DFT results

HSE06 run on Fe2NbBa3S9 (P-3m1, No. 164), at 2 GPa finished: average volume per atom = 21.8 Å^3/atom
r2SCAN run on Mn6Te5S (R3, No. 146), under uniaxial strain of -0.8% in the [11-20] direction finished: average volume per atom = 23.1 Å^3/atom
PET-OMAD-S (machine-learned potential) run on Mg2ZnS2Se (C2, No. 5) finished: average volume per atom = 18.5 Å^3/atom
PET-OMAD-S (machine-learned potential) run on ZnAu2IrSc4 (R-3m, No. 166) finished: average volume per atom = 18.0 Å^3/atom
MACE-MPA-0 (machine-learned potential) run on In12C2P3N (P1) finished: average volume per atom = 21.6 Å^3/atom
r2SCAN run on AuMnSe4 (P2/m, No. 10), ↑↑ spin arrangement (remark: doubtful) finished: average volume per atom = 23.2 Å^3/atom
PBEsol run on BiPd2Te (P-6m2, No. 187), under uniaxial strain of -2.4% in the [1-100] direction finished: average volume per atom = 21.5 Å^3/atom
r2SCAN run on Sc3Sb2Te (P6_3/mmc, No. 194) finished: average volume per atom = 25.6 Å^3/atom
CHGNet 0.3.0 (machine-learned potential) run on rock-salt tin(II) selenide (Fm-3m, No. 225) finished: average volume per atom = 27.8 Å^3/atom; vs measured: volume 27.27 Å³/atom (diffraction)
MACE-MPA-0 (machine-learned potential) run on Al5NiCoTa (Pmm2, No. 25) finished: average volume per atom = 13.9 Å^3/atom
r2SCAN run on SnAlPd2 (P2_1/c, No. 14), under uniaxial strain of -0.8% in the [001] direction finished: average volume per atom = 17.3 Å^3/atom
PBEsol run on CsMg2Cd2As3 (Pmmm) finished: average volume per atom = 26.6 Å^3/atom